DFT results

Calculations on Sn substituting for Ti in geikielite (MgTiO3) (R-3) (1 in 8) with HLE17 yield a calculated largest gap near EF of 3.638 eV and a calculated HOMO-LUMO energy gap ΔEHL of 3.638 eV. Experiment gives undoped MgTiO3 (geikielite, R-3) a band gap of 3.7 eV.

Calculations on the (100) VGa₃ surface (I4/mmm) (3.7-Å-thick slab) with PBEsol+DMFT yield a calculated bandgap of 0.00 eV.

With GAM, we obtain for the (100) Ba₂SrGe₆ surface (Immm) (9.3-Å-thick slab) (remark: doubtful: it includes the strain energy of another functional's geometry) an E_surf of 0.50 J/m².

With DFT (r2SCAN), we obtain for the (100) TiNi₈ surface (I4/mmm) (14.9-Å-thick slab) a mean nearest-neighbour distance of 2.448 Å, a film thickness measured between the outermost atomic centers of 13.60 Å and a shortest nearest-neighbor distance of 2.391 Å.

Calculations on neutral oxygen at an interstitial site in Hf₅SSe₉ (P3m1) (45-atom supercell, referenced to the pure elements) with DFT (LDA) (remark: doubtful: it includes the strain energy of another functional's geometry) yield a ΔEf of -2.62 eV.

With GAM, we obtain for Ce₄TeSe₃Cl₄ (I4mm) a net spin moment of 0.33 μB per atom.

With hybrid DFT (HSE06), we obtain for nitrogen on the oxygen site (site 3 of 6) in ZnIn₂VO₆ (P1) (1-in-18 replacement) an a-axis length of 5.223 Å, a b-axis length of 5.298 Å, a cell length c of 5.634 Å, a ⟨dNN⟩ (dopant site, 4-fold coordination) of 2.143 Å and a volumetric strain based on volume per atom of 0.189 %.

With r²SCAN+SOC, we obtain for the (112̄0) Hf₃ZrC₂N₂ surface (R3m) (4.8-Å-thick slab) (remark: doubtful: it includes the strain energy of another functional's geometry) an E_surf of 3.53 J/m².

With hybrid DFT (HSE06), we obtain for the (311) surface of L12 TiPt3 (Pm-3m) (7.1 Å film) a vacuum work function of 4.94 eV. In the lab, TiPt3 (Pm-3m) shows a work function of 5.02 eV (single crystal, (111) face, ultraviolet photoelectron spectroscopy).

With MS-B86bl, we obtain for a neutral Fe vacancy in Ta3W2Fe (P4/mmm) (24-atom cell) a density of electronic states g(E) within roughly 0.4 eV on either side of the Fermi level of 0.703 states/eV per atom, a spin polarization P close to the Fermi level of 6.73 %, a total magnetic moment per cell of 1.303 μ_B and a maximum local spin moment of 1.353 μ_B.

Calculations on the (101̄0) Nb₂Ru surface (P3̄m1) (3.9-Å-thick slab) with DFT (r2SCAN) yield an E_surf of 2.65 J/m².

With OFR2, we obtain for zirconium on the tantalum site in TaPt₂Pd (Pmmn) (1-in-8 replacement) a density of electronic states g(E) within roughly 0.4 eV on either side of the Fermi level of 0.467 states/eV per atom.